DFT results

We ran DFT-r2SCAN on the (100) surface of MgZn2Te3 [I-4m2] (6.5 Å film) and found that its calculated bandgap energy is 2.1 eV.
We ran DFT-HSE06 on a Cu substitutional on Cd (site 3 of 6) in Cd6ZnSTe6 [P1] (1 in 12) (remark: doubtful: it includes the strain energy of another functional's geometry) and found that its substitution energy is 1.5 eV.
When the (010) surface plane of YHOSe [P2_1/m] (17.8 Å film) is calculated with r2SCAN+D3(BJ), the IP is 5.0 eV.
When a neutral Ge vacancy (site 2 of 2) in Si4C3Ge [Pm] (32-atom cell) is calculated with DFT-r2SCAN, the average outward displacement of the defect's nearest neighbors is -0.258 Å and the greatest distance moved by any host atom is 0.429 Å.
When CoPd3 [I4/mmm] is calculated with MS1, the density of states within about 0.4 eV of the Fermi energy is 1.243 states/eV per atom, the spin polarization near EF is -64.35 % and the maximum spin magnetic moment on a single atom is 2.311 μB. As measured, CoPd3 (alloy, Fm-3m) has an ordered moment of 2 μB (for Co, neutron diffuse scattering).
We ran r2SCANh on W substituting for Ga in zinc-blende GaN [F-43m] (1 in 16) (remark: doubtful: the moment doesn't fit the electron count, so bands are partly filled on this k-mesh) and found that its calculated largest Eg near the Fermi energy is 2.065 eV, its calculated energy of the lowest unoccupied state relative to the highest occupied state is 0.000 eV, its total spin moment ms of the cell is 2 μB and its maximum spin magnetic moment on a single atom is 1.029 μB. Experiment gives undoped GaN (cubic, F-43m) a band gap of 3.3 eV.
When Mg substituting for Ti (site 1 of 3) in ZrTi3Pt4Si4 [Pm] (1 in 6) is calculated with DFT-r2SCAN, the cell length a is 6.414 Å, the lattice parameter b is 3.861 Å, the unit cell dimension c is 7.419 Å, the average bond length at the dopant site (15 nearest neighbors) is 2.991 Å and the change in cell volume per atom is 0.932 %.
When the (100) surface of Rb4GaI5 [I4] (5.6 Å film) is calculated with WC, the electron affinity (EA) is 2.1 eV.
We ran DFT-HSE06 on the (110) surface plane of Mg3BN3 (magnesium boron nitride) [P4/mmm] (6.5 Å film) and found that its IP is 4.4 eV.
We ran DFT-PBEsol on neutral Au on the In site in Au2Zn2In [P4/mbm] (30-atom cell) and found that its density of states within about 0.4 eV of the Fermi energy is 0.286 states/eV per atom.
When the (100) surface of MnAl3 [P42/mnm] (6.2 Å film) is calculated with DFT-HSE06, the work function is 4.0 eV.
We ran PBEsol+D3(BJ) on the (11-20) surface plane of CsCaSbCl6 [P312] (10.5 Å film) and found that its IP is 6.7 eV.